DFT results

| compound | space group | case | functional | volume [Å³ per atom] | measured |
|---|---|---|---|---|---|
| MgIrP | #187 | - | optB88-vdW | 17.0 | - |
| AuNi3 | Pm-3m | - | MS-B86bl | 12.2 | - |
| ZrIrCuAl | #216 | - | SevenNet-l3i5 (machine-learned potential) | 15.4 | - |
| AgAlS<sub>2</sub> | #166 | - | MACE-MPA-0 (machine-learned potential) | 20.1 | AgAlS2 (P3m1): volume 18.14 Å³/atom (diffraction) |
| MgCdZn<sub>2</sub>S<sub>4</sub> | #160 | - | MACE-MPA-0 (machine-learned potential) | 22.4 | - |
| Al<sub>2</sub>S<sub>3</sub> | #12 | -2% equibiaxial strain in (001) | rVV10 | 22.1 | - |
| NbHf<sub>5</sub>C<sub>6</sub> | #164 | - | DFT-PBEsol | 12.0 | - |
| BaSeBr | #71 | - | DFT-PBEsol | 35.2 | - |
| Ag<sub>2</sub>HgSnSTe<sub>3</sub> | #8 | - | DFT (LDA) | 29.2 | - |
| Hg<sub>2</sub>STe | #115 | +2% equibiaxial strain in (001) | PBEsol+D3(BJ) | 29.1 | - |
| Sn<sub>3</sub>S<sub>2</sub>Se<sub>4</sub> | #156 | +0.5% uniaxial deformation along [0001] | HSE06+D3(BJ) | 23.7 | - |
| Cd3Pt4Zn | I4/mmm | - | r²SCAN+D3(BJ)-ATM | 16.2 | - |
| cubic SrF2 | Fm-3m | - | AFQMC | 16.1 | volume 16.26 Å³/atom (diffraction) |
| TaNbSi<sub>2</sub>C<sub>4</sub> | #156 | -1.5% equibiaxial strain in (10-10) | HSE12s | 11.9 | - |
| C<sub>2</sub>HgN<sub>2</sub>S<sub>2</sub> | #12 | 1 GPa | optPBE-vdW | 19.5 | C2HgN2S2 (C2/m) at ambient pressure: volume 20.12 Å³/atom (diffraction) |
| CsBrF2 | R-3m | +0.75% biaxial strain in the (0001) plane | AM05 | 25.2 | - |
| InTe | #187 | - | rVV10 | 37.1 | InTe (Fm-3m): volume 29.22 Å³/atom (diffraction) |
| HfIrRhIn | #119 | - | MACE-MPA-0 (machine-learned potential) | 17.0 | - |
| YBiO<sub>3</sub> | #148 | 2 GPa | PET-MAD-S 1.6 (machine-learned potential) | 15.0 | - |
| Cs<sub>2</sub>MoOBr<sub>5</sub> | #107 | -1.5% equibiaxial strain in (001) | DFT-r2SCAN | 34.2 | - |
| TeSe<sub>2</sub> | #166 | +1% equibiaxial strain in (0001) | r²SCAN+D3(BJ) | 28.2 | - |
| hcp Lu | - | +1% equibiaxial strain in (11-20) | DFT-PBEsol | 27.9 | unstrained Lu (P63/mmc): volume 29.69 Å³/atom (diffraction) |
| Ta<sub>2</sub>NiAl<sub>3</sub> | #194 | - | rev-vdW-DF2 | 14.7 | - |
| In<sub>2</sub>AlGaSe<sub>4</sub> | #1 | -0.8% equibiaxial strain in (001) | PET-MAD-S 1.6 (machine-learned potential) | 27.6 | - |